Simulation summary

Within r2SCAN+rVV10, triclinic C10H14MgN4O8 (space group P-1, #2) (at p = 3 GPa) (remark: doubtful) is found to have an electron effective mass m* of 2.12 m₀.
hexagonal chromium iron boride (CrFeB4) (space group P6/mmm, #191) was studied in DFT (PBEsol), where its E_form equals -0.3 eV/atom.
orthorhombic magnesium silver tin sulfide (MgAg2SnS4) (space group I222, #23) was studied in PET-OMAD-S (machine-learned potential), where its lowest zone-center optical phonon frequency (negative if imaginary) equals 18.41 cm-1.
Within PET-OMat-S (machine-learned potential), B11 AuTi is found to have a volume per atom of 17 Å^3/atom. In experiments on AuTi (Pm-3m), the volume is 17.23 Å³/atom (diffraction).
cubic intermetallic TaFe4Hg (space group F-43m, #216) (at the lattice parameters of TaFe4Zn) was studied in MACE-MPA-0 (machine-learned potential), where its K0 equals 286 GPa.
monoclinic Ti4B2SnPb (space group P2/m, #10) (at the lattice parameters of Ti4C2SnPb) was studied in r2SCAN meta-GGA, where its mean nearest-neighbor separation equals 2.373 Å and its mean distance between the boron site and the 6 closest atoms equals 2.178 Å.
Within DFT (PBEsol), rhombohedral CdPb3S2Se2 (space group R-3m, #166) is found to have an electron effective mass m* of 0.21 m₀.
Within MACE-MPA-0 (machine-learned potential), corundum-type V2O3 (space group R-3c) (-0.5% biaxial strain in the (11-20) plane) is found to have a volume per atom of 11 Å^3/atom. When unstrained V2O3 (R-3c) is measured, the volume is 9.91 Å³/atom (diffraction).